Simulation summary

wurtzite MgTe in P6$_{3}$mc, No. 186 by GGA-PBEsol (remark: without LO-TO splitting) => top optical phonon 261 cm⁻¹
hexagonal WC in P-6m2, No. 187, 2.5 GPa by PET-OMat-S (machine-learned potential) (remark: without LO-TO splitting) => top optical phonon 619 cm⁻¹
W$_{3}$Nb in Pm-3m, No. 221 by GGA-PBEsol (remark: without LO-TO splitting) => top optical phonon 227 cm⁻¹
Al$_{3}$PAs$_{2}$ in P3m1, No. 156 by GFN1-xTB (tight binding) (remark: without LO-TO splitting) => top optical phonon 408 cm⁻¹
zincblende CdSe in F-43m, No. 216, +2.4% isotropic strain within the (111) plane by GGA-PBEsol (remark: without LO-TO splitting) => top optical phonon 163 cm⁻¹ [measured: unstrained CdSe (zincblende, F-43m): zone-centre TO phonon 169 cm⁻¹ (300 K)]
CSi$_{3}$ in R3m, No. 160 by GGA-PBEsol (remark: without LO-TO splitting) => top optical phonon 706 cm⁻¹
beta-PbF$_{2}$, 10 GPa by PET-OMAD-S (machine-learned potential) (remark: without LO-TO splitting) => top optical phonon 294 cm⁻¹ [measured: PbF2 (Fm-3m) at ambient pressure: highest zone-centre phonon 257 cm⁻¹ (300 K, Raman scattering)]
MgAuSn in P6$_{3}$mc, No. 186 by SevenNet-0 (machine-learned potential) (remark: without LO-TO splitting) => top optical phonon 192 cm⁻¹
B2 AgCd, 6 GPa by WC (remark: without LO-TO splitting) => top optical phonon 157 cm⁻¹
WTaC in R3m, No. 160 by SevenNet-l3i5 (machine-learned potential) (remark: without LO-TO splitting) => top optical phonon 506 cm⁻¹
VNbCN in P3m1 by SevenNet-l3i5 (machine-learned potential) (remark: without LO-TO splitting) => top optical phonon 810 cm⁻¹
α-Sn, -2% uniaxial deformation along [111] by PET-OMat-S (machine-learned potential) (remark: without LO-TO splitting) => top optical phonon 182 cm⁻¹ [measured: Sn (alpha (diamond cubic), Fd-3m): highest zone-centre phonon 196.7 cm⁻¹ (film, 300 K, Raman mapping)]